formula  space group  case  theory  remark  result  lab value
orthorhombic MgGeN2  -  Bi incorporated on the Mg sublattice (Bi_Mg), 1 in 8  HSE06  -  calculated largest energy gap near the Fermi level 1.217 eV; calculated HOMO-LUMO energy gap ΔEHL 1.177 eV; net spin magnetic moment per cell 1 Bohr magnetons; largest local magnetic moment (spin contribution) 0.190 Bohr magnetons  MgGeN2 (Pna21): band gap = 4.28 eV (film, optical transmittance)
NiBiF5  #15  S incorporated on the F sublattice (S_F) (site 1 of 3), 1 in 20  DD-r2SCANH  not the ground state; doubtful  calculated largest energy gap near the Fermi level 3.697 eV  -
Mg3Zn3S4Te2  #156  neutral Te vacancy (V_Te) (next to 4 Mg), 36-atom cell  HSE12s  -  calculated largest energy gap near the Fermi level 1.100 eV; calculated HOMO-LUMO energy gap ΔEHL 1.100 eV  -
GaNbO4  #12  S incorporated on the O sublattice (S_O) (site 1 of 4), 1 in 24  r2SCAN0  -  calculated largest energy gap near the Fermi level 4.851 eV; calculated HOMO-LUMO energy gap ΔEHL 4.851 eV  -
KNbO3  #99  Co incorporated on the Nb sublattice (Co_Nb), 25% Co  HSE06  doubtful  calculated largest energy gap near the Fermi level 0.970 eV; calculated HOMO-LUMO energy gap ΔEHL 0.970 eV  -
CdP2  #33  -  LDA  -  calculated largest energy gap near the Fermi level 1.313 eV; calculated HOMO-LUMO energy gap ΔEHL 1.313 eV  CdP2 (P43212): band gap = 2.02 eV (single crystal, 293 K)
Hg3Zn5S4Te4  #6  neutral S on the Hg site (S_Hg) (next to 4 S), 32-atom cell  ωB97X  -  calculated largest energy gap near the Fermi level 5.120 eV; calculated HOMO-LUMO energy gap ΔEHL 5.120 eV  -
Ge2SSe3  #8  As incorporated on the Se sublattice (As_Se) (site 3 of 3), 8.33% As  HSE06+D3(BJ)  -  calculated largest energy gap near the Fermi level 1.672 eV; calculated HOMO-LUMO energy gap ΔEHL 1.672 eV; net spin magnetic moment per cell 1 Bohr magnetons; largest local magnetic moment (spin contribution) 0.400 Bohr magnetons  -
Cd4SSeTe2  Pmm2  neutral S vacancy, 32-atom cell  HSE06@PBE  -  calculated largest energy gap near the Fermi level 1.895 eV; calculated HOMO-LUMO energy gap ΔEHL 1.895 eV  -
Fe3Al2Si3  #2  C incorporated on the Si sublattice (C_Si) (7-fold site), 4.17% C  HSE06  -  calculated largest energy gap near the Fermi level 1.066 eV; calculated HOMO-LUMO energy gap ΔEHL 1.066 eV  undoped Fe3Al2Si3 (P-1): band gap = 0.18 eV (polycrystal, Arrhenius plot of resistivity)
Y3CuSiS7  #173  Te incorporated on the S sublattice (Te_S) (site 1 of 3), 1 in 28  DD-r2SCANH  -  calculated largest energy gap near the Fermi level 2.998 eV; calculated HOMO-LUMO energy gap ΔEHL 2.998 eV  -
RbZn2BO3Br2  R32  neutral Zn-on-Br antisite, 36-atom cell  r2SCAN  -  calculated largest energy gap near the Fermi level 2.633 eV; calculated HOMO-LUMO energy gap ΔEHL 1.044 eV  undoped RbZn2BO3Br2 (R32): optical gap = 5.79 eV (UV absorption edge)